Computed values

## Ag5Mg3 (C2/m)
PET-OMAD-S (machine-learned potential) results
V/N: 17 Å^3/atom

## Mg6Te5Se (C2/m)
vdW-DF2 results
formation energy: -0.9 eV atom⁻¹

## CsSrP (P4/nmm)
HSE results
bulk modulus B_0: 21 GPa

## CaY2ZrO6 (R3), +6.75% shear strain between [0001] and [11-20]
B1WC results
calculated band gap E_g: 6.0 eV

## C4H6O2S2 (P-1), at 1.5 GPa
r2SCAN+D3(BJ) results
V/N: 10 Å^3/atom
experimental value: C4H6O2S2 (P-1) at ambient pressure: volume 10.92 Å³/atom (153 K, diffraction)

## Co3Pt4Cu5 (P3m1)
GGA-PBEsol results
net spin moment: 0.5 μB/atom

## Cr6AgSe8 (R-3)
PET-OMat-S (machine-learned potential) results
bulk modulus B_0: 64 GPa

## Mg2HgZnS4 (I-42m), +1.5% shear strain between [100] and [001]
r2SCANh results
calculated E_g^dir: 2.776 eV

## CsBH2F2 (Imm2)
HSE results
V/N: 18 Å^3/atom

## W2Mn3Co (R-3m), on the lattice of Nb2Mn3Co
SCAN results
density of states N(E) averaged over approximately E_F ± 0.2 eV: 1.047 states/eV per atom

## Zr5In3 (Cmmm)
PET-OMAD-S (machine-learned potential) results
bulk modulus B_0: 95 GPa

## TlAgMnSnBr6 (R3)
r²SCAN results
highest spin moment of any atom: 4.499 μB
median photon energy hν for optical transitions: 5.893 eV

## SbNO (I2_12_12_1), -4.5% strain applied along the [001] axis
GGA-PBEsol results
V/N: 20 Å^3/atom

## Na2La2SbCl5 (I4/mmm), 0.5 GPa
GW (G0W0 from r2SCAN) results
calculated E_g^dir: 0.504 eV

## GaB2As2Sb (Imm2), +1% biaxial strain in the (100) plane
PET-OMat-S (machine-learned potential) results
V/N: 18 Å^3/atom

## Y2Co5P2 (P4/mmm), (001)-plane biaxial strain: +1.5%
GGA-PBEsol results
out-of-plane strain normal to (001): -1.347 %

## TaW3S5Te3 (P3m1)
r2SCAN+D3(BJ) results
formation energy: -0.7 eV atom⁻¹

## Pb4SnSe2Te3 (I4mm)
r2SCAN+rVV10 results
V/N: 32 Å^3/atom

## RbMgAuTe2 (I-4m2)
AM05 results
V/N: 31 Å^3/atom

## HfTaSe4 (P-3m1), (0001)-plane biaxial strain: +1.5%, cell clamped out of plane
r2SCAN+D3(BJ) results
density of states N(E) averaged over approximately E_F ± 0.2 eV: 0.404 states/eV per atom
strain energy per atom: 4.859 meV atom⁻¹
average in-plane stress (tensile positive): 2.280 GPa

## FeZn7 (Fm-3m)
GGA-PBEsol results
V/N: 13 Å^3/atom

## SnCN2 (R-3m), in the ZnCN2 lattice
optB86b-vdW results
density of states N(E) averaged over approximately E_F ± 0.2 eV: 0.153 states/eV per atom
average electron speed at the Fermi level: 6.583 10⁵ m/s

## Ag3Sn (P6_3/mmc), (10-10)-plane biaxial strain: +1.6%
PET-OMat-S (machine-learned potential) results
V/N: 20 Å^3/atom
experimental value: unstrained Ag3Sn (Pmmn): volume 18.49 Å³/atom (diffraction)

## NiAg3Cu4 (P2/m)
SevenNet-0 (machine-learned potential) results
arithmetic mean of the Voigt and Reuss shear moduli: 30.96 GPa
E_VRH: 85.10 GPa
Poisson's ratio ν_H in the Hill approximation: 0.374
polycrystalline longitudinal sound velocity: 4.059 km s⁻¹
aggregate shear-wave velocity V_S: 1.819 km s⁻¹
Debye temperature from elastic wave velocities: 252.8 K